Computed values

AgAlTe2 [P3m1] / HSE06 hybrid DFT / volume 27 Å³ per atom [measured: AgAlTe2 (I-42d): volume 29.31 Å³/atom (diffraction)]
TbSH [P4/nmm] / SevenNet-0 (machine-learned potential) / formation energy -1.5 eV per atom